Compound; Symmetry; experiment; Theory; Stiffness matrix element C33 [GPa]; Stiffness matrix element C44 [GPa]; Stiffness matrix element C66 [GPa]
chalcopyrite CuGaS₂; I-42d; -; r²SCAN+rVV10; 123; 54.2; 54.7
antifluorite Mg2Sn; Fm-3m; C44 = 36.6 GPa (300 K); r²SCAN+rVV10; 89.7; 40.6; 40.6
rock-salt BaSe; Fm-3m; -; HSEsol; 94.9; 16.5; 16.5
Ti₃SiC₂; P6₃/mmc; -; PBE0; 402; 174; 159
hübnerite (MnWO₄); -; -; RPBE; 230; 42.0; 8.9
cattierite (CoS₂); -; -; PBE+D3; 248; 81.3; 81.3
C15 NbCr₂; -; -; AM05; 329; 73.5; 73.5
CaWO₄; I4₁/a; C33 = 130.2 GPa (300 K, ultrasound velocities), C44 = 33.609 GPa (single crystal), C66 = 38.7 GPa (tetragonal, single crystal, 298 K); SCAN; 147; 34.2; 41.5
EuF2; Fm-3m; C44 = 31.7 GPa (fluorite, single crystal, 77 K, ultrasonic); vdW-DF3-opt2; 117; 29.6; 29.6
orthorhombic Bi₂S₃; -; -; r²SCANh; 57.3; 29.9; 2.8
B20 CoSi; -; C44 = 115.9 GPa (single crystal, 300 K); PBE+D3; 412; 132; 132
C15 TaV2; Fd-3m; -; r²SCAN+rVV10; 274; 26.8; 26.8